Formula & Symmetry & Case & Theory & Remark & Result & observed \\
\hline
Ti2N2FBr & - & sheet & HSE06 & - & calculated minimum vertical band gap 1.627 eV & - \\
Cd5HgSe3Te3 & Cm & - & PBEsol0 & - & calculated band gap Eg 1.35 eV & - \\
In2Ga3Sb5 & R3m & - & PET-OMat-S (machine-learned potential) & - & isotropic shear modulus μ (Hill approximation) 21.37 GPa; E_Hill 54.38 GPa; elastic constant C11 71.48 GPa; elastic constant C12 26.18 GPa; elastic constant C13 21.04 GPa; elastic constant C33 78.48 GPa & - \\
trigonal VMoN2 & P3m1 & - & SevenNet-l3i5 (machine-learned potential) & - & formation energy per atom -0.76 eV per atom & - \\
tetragonal BiScAl2O6 & I-42m & 2 GPa & PBE & - & atomic volume 10.3 A^3/atom & - \\
hexagonal Ta4Ru2C3N3 & P-62m & -3% isotropic strain within the (10-10) plane & PET-OMAD-S (machine-learned potential) & - & energy difference ΔE with respect to the unstrained lattice 38.77 meV/atom; mean in-plane stress σ∥ (positive = tensile) -20.55 GPa & - \\
rhombohedral CdZn4S5 & R3m & - & PBE & - & formation energy per atom -0.75 eV per atom & - \\
monoclinic In6ClBr5 & C2/m & - & r²SCAN & - & formation energy per atom -0.82 eV per atom & - \\
LiVO3 & R-3 & - & PBE & - & harmonic mean of the directional hole effective masses 1.885 mₑ & - \\
hexagonal Ta2NbN3 & P-6 & -1% isotropic strain within the (10-10) plane & r2SCAN+rVV10 & doubtful & near-Fermi-level density of states (DOS, window half-width ≈ 0.2 eV) 0.090 states/eV per atom & - \\
Al2S3 & R-3c & +2% biaxial strain in the (0001) plane & PW91 & - & calculated minimum vertical band gap 2.676 eV & unstrained Al2S3 (P61): band gap = 4.1 eV \\
θ-Ni2Si & P63/mmc & at 6 GPa & PBE & - & near-Fermi-level density of states (DOS, window half-width ≈ 0.2 eV) 0.553 states/eV per atom & - \\
orthorhombic Li4CuNiO4 & Aea2 & - & PBE+U & - & unit-cell parameter a 4.761 Å; unit cell dimension b 8.874 Å; c-axis lattice parameter 9.428 Å & - \\
BN & F-43m & - & AM05 & - & atomic volume 5.9 A^3/atom & volume = 5.91 Å³/atom (diffraction) \\
orthorhombic Ti3CN2 & Immm & -2.4% isotropic strain within the (010) plane & GFN1-xTB (tight binding) & - & atomic volume 9.2 A^3/atom & - \\
monoclinic GaAlN2 & Pm & biaxially strained by +2.4% in the (010) plane, cell otherwise fixed & PBEsol & - & average electron effective mass 0.22 mₑ & - \\
orthorhombic Ru5Pt & Pmmn & +0.75% isotropic strain within the (001) plane & r²SCAN & - & atomic volume 14.0 A^3/atom & - \\
trigonal Pd3AuBiSn & P3m1 & - & PBE & - & density 12.32 g cm⁻³; average nearest-neighbor distance 2.810 Å; unit-cell parameter a 4.666 Å; average nearest-neighbor distance at the 11-coordinate Bi site 3.026 Å & - \\
B2 LuAu & Pm-3m & +2% isotropic strain within the (001) plane & WC & doubtful: the k-mesh, or the interpolation on it, may be too coarse & near-Fermi-level density of states (DOS, window half-width ≈ 0.2 eV) 0.488 states/eV per atom & - \\
tetragonal ScInN2 & P4/mmm & - & PBEsol & - & average electron effective mass 0.11 mₑ & - \\
tetragonal SrPd2Ge2 & I4/mmm & - & r²SCAN & - & atomic volume 19.9 A^3/atom & - \\
1T-TaS2 & - & - & PBE+D3(BJ) & - & atomic volume 18.5 A^3/atom & TaS2 (Fmm2): volume = 35.06 Å³/atom (diffraction) \\
orthorhombic LiPdCu & Imma & - & PBEsol & - & near-Fermi-level density of states (DOS, window half-width ≈ 0.2 eV) 0.324 states/eV per atom; isotropic shear modulus μ (Hill approximation) 49.16 GPa; E_Hill 127.1 GPa; ν (Hill average) 0.293; speed of sound (longitudinal, polycrystalline) 5.003 km s⁻¹; vt (polycrystal) 2.706 km s⁻¹ & - \\
rhombohedral Co3PdSi4 & R3 & +2% isotropic strain within the (10-10) plane & WC & - & atomic volume 11.7 A^3/atom & - \\
K5NaTe3 & P-62m & - & vdW-DF2 & - & formation energy per atom -1.03 eV per atom & - \\
spinel Co3O4 & - & - & r²SCAN & - & largest atomic spin magnetic moment 2.493 μB & ordered moment = 3.26 μB (spinel, for Co, 4.2 K, Co2+ on tetrahedral A sites) \\
tetragonal MgIn3 & P4/mmm & P4/mmm symmetry prior to optimization & SevenNet-l3i5 (machine-learned potential) & without LO-TO splitting & highest phonon wavenumber at q = 0 (without LO–TO splitting) 149 cm^-1 & - \\
orthorhombic PbH4 & Cmcm & - & r2SCAN+rVV10 & doubtful: it includes the strain energy of another functional's geometry & formation energy per atom 0.17 eV per atom & - \\
orthorhombic CaSrTi2O6 & Pmm2 & -1.5% isotropic strain within the (001) plane & r²SCAN & - & atomic volume 11.8 A^3/atom & - \\
Ge3Si3N8 & C2 & +3% biaxial strain in the (100) plane & PBEsol & - & unit-cell parameter a 9.360 Å; unit cell dimension b 6.840 Å; c-axis lattice parameter 6.777 Å; density 4.592 g cm⁻³; average nearest-neighbor distance 1.779 Å; distance from germanium to the closest atom in its first coordination shell 1.850 Å & - \\
rhombohedral Al2PAs & R3m & +2.4% isotropic strain within the (0001) plane & GW (G₀W₀@PBE) & - & calculated minimum vertical band gap 2.496 eV & - \\
rhombohedral Mo2Ru3 & R-3m & +1% isotropic strain within the (10-10) plane & SevenNet-0 (machine-learned potential) & - & energy difference ΔE with respect to the unstrained lattice -1.779 meV/atom; mean in-plane stress σ∥ (positive = tensile) -0.379 GPa & - \\